{"formula": "CdInSbSe", "sg": "R3m", "xc": "HSE", "calculated band gap [eV]": 0.46}
{"formula": "V₃Pb", "sg": "Cmcm", "measured": "V3Pb (A15, Pm-3n): band gap = 0 eV (a metal, no gap)", "xc": "MS-PBEl", "calculated band gap [eV]": 0.00}
{"formula": "Ge2Si11C", "sg": "Imm2", "xc": "HSE", "calculated smallest direct gap [eV]": 0.417}
{"formula": "cubic double perovskite BYNO", "case": "+0.8% biaxial strain in the (001) plane", "measured": "unstrained Ba2YNbO6 (Fm-3m): band gap = 3.8 eV (powder, diffuse reflectance)", "xc": "HSE06@PBE", "calculated smallest direct gap [eV]": 4.821}
{"formula": "TiTa₂Mo", "sg": "Fm-3m", "xc": "rMS-RPBEl", "volume [Å³ per atom]": 16.9}
{"formula": "fcc argon", "sg": "Fm-3m", "case": "+1.6% biaxial strain in the (111) plane", "xc": "GLLB-SC", "remark": "doubtful", "hole mass (harmonic mean over directions) [m_e]": 4.832}
{"formula": "C₂₈F₁₄S₂", "sg": "P-1", "xc": "rVV10", "remark": "without LO-TO splitting", "top optical phonon [cm⁻¹]": 1622}
{"formula": "In₄PSb₃", "sg": "I-42m", "xc": "GGA-PBEsol", "bulk modulus [GPa]": 48}
{"formula": "Y₆MoO₁₂", "sg": "R-3", "xc": "HSE06+BSE", "binding energy of the lowest direct exciton [eV]": 1.261, "energy of the lowest bright exciton [eV]": 3.103, "refractive index at 589 nm with excitons": 2.162}
{"formula": "VPbGe", "sg": "P3₁12", "xc": "GGA-PBEsol", "density [g/cm³]": 10.15, "mean distance to the nearest neighbour [Å]": 2.744, "lattice constant a [Å]": 5.171, "lattice constant c [Å]": 7.010, "mean distance from the Pb site to its 10 nearest neighbours [Å]": 2.914}
{"formula": "Rb₂ReF₆", "sg": "P-3m1", "case": "on the lattice of K2ReF6", "xc": "SevenNet-0+D3(BJ) (machine-learned potential)", "shear modulus (Hill average) [GPa]": 18.68, "Young's modulus (Hill average) [GPa]": 49.76, "elastic constant C11 [GPa]": 78.92, "elastic constant C12 [GPa]": 40.92, "elastic constant C13 [GPa]": 36.72, "elastic constant C33 [GPa]": 62.83}
{"formula": "Ni₃Fe₂Co", "sg": "Cm", "xc": "GGA-PBEsol", "density [g/cm³]": 8.989, "mean distance to the nearest neighbour [Å]": 2.431, "lattice constant a [Å]": 7.882, "lattice constant b [Å]": 3.519, "lattice constant c [Å]": 4.904, "β of the conventional cell [°]": 109.7}
{"formula": "Mg₄SSe₂Te", "sg": "Pmm2", "case": "at 2 GPa", "xc": "mBJ", "mean electron mass [electron masses]": 0.32}
{"formula": "Ni4BSi", "sg": "P4/mmm", "xc": "MACE-MPA-0 (machine-learned potential)", "remark": "without LO-TO splitting", "top optical phonon [cm⁻¹]": 430}
{"formula": "Ti₅VAg₈", "sg": "Cmmm", "xc": "GGA-PBEsol", "remark": "not the ground state", "density of states within about 0.4 eV of the Fermi level [states/eV per atom]": 0.723, "spin polarisation near the Fermi level [%]": 14.95, "largest spin moment on one atom [μB]": 1.953}
{"formula": "Gd₂Pd₆In", "sg": "P-3m1", "case": "-1.5% uniaxial strain along [0001]", "xc": "PBEsol+DMFT", "largest lasting moment of a d shell in the paramagnet [μB]": 0.011, "largest instantaneous moment of a d shell [μB]": 0.691, "mass enhancement of the quasiparticles": 1.013}
{"formula": "Cr₂MoVN₄", "sg": "P-6m2", "xc": "PBEsol+DMFT", "largest lasting moment of a d shell in the paramagnet [μB]": 0.605, "largest instantaneous moment of a d shell [μB]": 1.978, "mass enhancement of the quasiparticles": 1.647}
{"formula": "TaCo₂", "sg": "I4/mmm", "xc": "RPA@PBEsol", "remark": "doubtful: it includes the strain energy of another functional's geometry", "energy of formation [eV per atom]": -0.04}
{"formula": "LaHfSbO6", "sg": "P312", "case": "+1% biaxial strain in the (11-20) plane", "xc": "PBEsol0", "calculated band gap [eV]": 5.79}
{"formula": "Ga2AlNP2", "sg": "P3m1", "xc": "r²SCAN", "volume [Å³ per atom]": 17.2}
{"formula": "Ga3AlNSb3", "sg": "R3m", "xc": "DFT-LDA", "density of states within about 0.2 eV of the Fermi level [states/eV per atom]": 0.175}
{"formula": "Cr2Mn4Al3", "sg": "P-3m1", "xc": "PET-OMat-S (machine-learned potential)", "volume [Å³ per atom]": 12.0}
{"formula": "BaCa2AlO4F", "sg": "I4/mcm", "xc": "r²SCAN", "volume [Å³ per atom]": 13.4}
{"formula": "LuIrFeB₂", "sg": "I-4m2", "xc": "HSE", "density of states within about 0.2 eV of the Fermi level [states/eV per atom]": 0.201}